| crystal | symmetry | case | method | remark | result | experiment |
|---|---|---|---|---|---|---|
| Ag2CdSiSe3Te | Cm | at 0.5 GPa | PBEsol | - | bulk modulus 53 GPa | - |
| Ti2Cr6C4AsP3 | Cm | - | r2SCAN | doubtful | formation energy -0.44 eV per atom | - |
| Ag2Al3CoMo2 | P4mm, No. 99 | - | SCAN | - | density of states within about 0.2 eV of the Fermi level 0.425 states/eV per atom; spin polarisation near the Fermi level -7.18 %; largest spin moment on one atom 1.940 μB | - |
| AgLaNi4 | F-43m, No. 216 | constrained to the LaPt4Ag lattice | PBEsol+SOC | - | calculated band gap 0.00 eV | - |
| CaYB2S6 | R-3 | at 1 GPa | PBEsol | - | density of states within about 0.2 eV of the Fermi level 0.680 states/eV per atom | - |
| Cd2HgS4Zn | I-42m, No. 121 | - | PET-OMat-S (machine-learned potential) | without LO-TO splitting | highest zone-center phonon 285 cm⁻¹ | - |
| C6H18N8O6S2 | P-1, No. 2 | (001) biaxial strain, ε = -2.4% | r²SCAN+D3(BJ) | - | electron effective mass 2.21 electron masses | - |
| scheelite-type CaMoO4 | - | (001) biaxial strain, ε = -2% | LDA | - | volume 11.9 Å³ per atom | unstrained CaMoO4 (I41/a): volume = 12.98 Å³/atom (diffraction) |